Simulation summary

PET-OMat-S+D3(BJ) (machine-learned potential) run on HfZr2S5Se (P3m1), +2.25% shear strain between [1-100] and [11-20] finished: energy relative to the unstrained cell = 1.724 meV/atom, shear stress = 1.125 GPa
PW91 run on NbCr3C4 (C2/m), NSP calculation finished: density of states within about 0.4 eV of the Fermi level = 0.892 states/eV per atom
CHGNet 0.3.0 (machine-learned potential) run on Nb2CN (Pm), (100)-plane biaxial strain: -1% finished: energy relative to the unstrained cell = 1.385 meV/atom, mean in-plane stress, positive in tension = -2.054 GPa
HSE06@PBE run on B1 rubidium fluoride finished: calculated smallest direct gap = 7.599 eV [experiment: band gap 10.0 eV (cubic NaCl)]
DFT (PBEsol) run on stannite Cu2MnSnS4 (I-42m), +0.75% biaxial strain in the (001) plane finished: volume = 19.8 Å³/atom
HSE06@PBE run on MgCdGa4O8 (F-43m) finished: calculated smallest direct gap = 3.883 eV
TPSS run on brownmillerite Sr2In2O5 (Ima2), +1.6% uniaxial strain along [100], other dimensions held (remark: doubtful) finished: hole mass (harmonic mean over directions) = 0.739 m_e
DFT (PBEsol) run on ordered TiSi0.5Ge0.5 (P2/m) finished: density of states within about 0.2 eV of the Fermi level = 0.559 states/eV per atom
PW91 run on L12 Pd3Au (Pm-3m) (remark: doubtful) finished: mean Fermi velocity = 2.464 10⁵ m/s
PBE+D3(BJ) run on ordered Hf0.5Ti0.5S2 (P-3m1), (0001)-plane biaxial strain: +1% finished: lowest optical phonon at the zone centre (negative if imaginary) = 29.19 cm⁻¹
DFT (PBE) run on ordered Ga1.5Al0.5O3 (Cm), (001)-plane biaxial strain: +3% finished: calculated band gap = 2.03 eV [experiment: Ga1.5Al0.5O3 (alloy, monoclinic beta, C2/m): band gap 5.15 eV (film, XPS energy loss onset)]
HSE03 run on cubic CaTiO3 (Pm-3m) finished: calculated band gap = 3.14 eV [experiment: CaTiO3 (Pnma): band gap 3.4 eV (ceramic, approximate)]
DFT (LDA) run on Ta4NiAl11 (C222), (001)-plane biaxial strain: +1% finished: lattice constant a = 5.375 Å, lattice constant b = 8.568 Å, lattice constant c = 10.62 Å, density = 7.325 g/cm³, mean distance to the nearest neighbour = 2.623 Å, shortest distance from Al to its first shell of neighbours = 2.534 Å
PET-OMAD-S (machine-learned potential) run on ordered Hf0.125Ti0.875N (P2/m), (100)-plane biaxial strain: -1% finished: energy relative to the unstrained cell = 3.331 meV/atom, mean in-plane stress, positive in tension = -5.606 GPa
CHGNet 0.3.0 (machine-learned potential) run on MnNb2O6 (P42/mnm), +1.6% uniaxial strain along [110], other dimensions held finished: energy relative to the unstrained cell = 2.388 meV/atom, uniaxial stress, positive in tension = 3.899 GPa
DFT (r2SCAN) run on Au3Mg2 (P-3m1) (remark: doubtful: it includes the strain energy of another functional's geometry) finished: formation energy = -0.43 eV/atom
DFT (PBE) run on B2 CoAl (Pm-3m), +1.5% uniaxial strain along [001] finished: density of states within about 0.2 eV of the Fermi level = 0.412 states/eV per atom
DFT (PBE) run on SrSnMoO6 (P312), on the lattice of CaSnMoO6 finished: calculated smallest direct gap = 2.098 eV
revPBE+D3(BJ) run on LaHg2 (P6/mmm) (remark: without LO-TO splitting) finished: highest zone-center phonon = 121 cm-1
SevenNet-l3i5 (machine-learned potential) run on Ga2Al2GeO8 (Cm), +2% axial strain in the [001] direction finished: energy relative to the unstrained cell = 3.073 meV/atom, uniaxial stress, positive in tension = 4.572 GPa
PET-MAD-S 1.6 (machine-learned potential) run on 2H-aluminum monophosphide finished: elastic constant C44 = 39.79 GPa, Poisson's ratio (Hill average) = 0.253, Vickers hardness (empirical estimate) = 7.289 GPa, longitudinal speed of sound in a polycrystal = 7.908 km/s, transverse speed of sound in a polycrystal = 4.545 km/s, elastic Debye temperature = 548.3 K [experiment: AlP (F-43m): microindentation hardness 5.5 GPa, Debye temperature 687 K (300 K)]
DFT (PBEsol) run on MoReS2Te2, sheet, -2.4% uniaxial strain along a shortest lattice vector finished: transverse strain in the plane = 0.605 %
DFT (PBE) run on SnSb2Te4, 2D slab finished: electron affinity = 4.32 eV
DFT (PBE) run on Cd3InScO6 (R3m) finished: calculated smallest direct gap = 0.643 eV
DFT (PBE) run on BiSbTe3, sheet finished: lattice constant a = 4.368 Å, lattice constant b = 7.583 Å, mean distance to the nearest neighbour = 3.066 Å, height between the outermost atoms = 7.531 Å
DFT (PBE) run on Sr2CaO3 (P-3m1) finished: elastic constant C13 = 50.79 GPa, elastic constant C33 = 171.8 GPa, elastic constant C44 = 60.88 GPa, Poisson's ratio (Hill average) = 0.231, longitudinal speed of sound in a polycrystal = 6.176 km/s, transverse speed of sound in a polycrystal = 3.652 km/s
MACE-MPA-0 (machine-learned potential) run on Sr2Mn2O5 (Pbam) (remark: not the ground state) finished: volume = 13.3 Å³/atom [experiment: volume 12.58 Å³/atom (diffraction)]
DFT (r2SCAN) run on LiMnAlF6 (P321) finished: magnetic moment = 0.56 μB/atom
DFT (r2SCAN) run on CaCdO2 (P4/mmm), in the CaCuO2 lattice finished: density of states within about 0.2 eV of the Fermi level = 0.115 states/eV per atom
rVV10 run on t-elemental selenium finished: electron effective mass = 0.13 m_e
DFT (r2SCAN) run on Ga5AlN6 (R3), -1% uniaxial strain along [0001] finished: calculated smallest direct gap = 2.747 eV
DFT (PBE) run on ε-iron monosilicide (P2_13), (111)-plane biaxial strain: -1% finished: lattice constant a = 4.427 Å, density = 6.428 g/cm³, mean distance to the nearest neighbour = 2.269 Å, shortest distance from Si to its first shell of neighbours = 2.264 Å, longest distance from Si to its first shell of neighbours = 2.768 Å, strain normal to the (111) plane = 0.568 % [experiment: unstrained FeSi (P213): a = 4.483 Å, density 6.16 g/cm³ (X-ray)]